Simulation summary

Compound & Symmetry & System & experiment & Theory & Theoretical energy gap [eV] \\
\hline
MnP-type NiGe & - & +1.12% shear deformation between [100] and [010] & - & PBEsol & 0.00 \\
PdCa$_{4}$O$_{6}$ & No. 167 & under biaxial strain of -1.2% in the (0001) plane & - & HSE06@PBE & 3.57 \\
AgAlTe2 & I-42d & +1.6% biaxial strain in the (001) plane, other dimensions held & unstrained AgAlTe2 (I-42d): band gap 2.35 eV & PBE & 0.92 \\
NbVTa$_{2}$O$_{10}$ & No. 38 & under 15 GPa pressure & - & PBE0 & 4.08 \\
InSbSeTe$_{2}$ & - & 2D sheet, biaxial in-plane strain ε = +3% & - & PBE & 0.51 \\
InCrO3 & R3c & +2% biaxial strain in the (11-20) plane & - & PBE & 0.87 \\
ZnSiN2 & R3m & - & - & GW (G₀W₀@PBE) & 1.97 \\
PbCsClI$_{2}$ & No. 47 & under 2 GPa pressure & - & HSE06 & 3.08 \\
PdPtSe4O10 & P-1 & - & - & PBE0@PBE & 2.99 \\
SiO2 & P6322 & +1.5% biaxial strain in the (11-20) plane, other dimensions held & unstrained SiO2 (phase not stated): band gap 9.0 eV (300 K) & HSE06@PBE & 7.18 \\
Rb$_{5}$Cl$_{4}$I & No. 123 & - & - & r2SCANh & 5.03 \\
Au$_{3}$RbS$_{2}$ & No. 12 & [010] axis strained uniaxially by -1.5% & - & PBE & 1.42 \\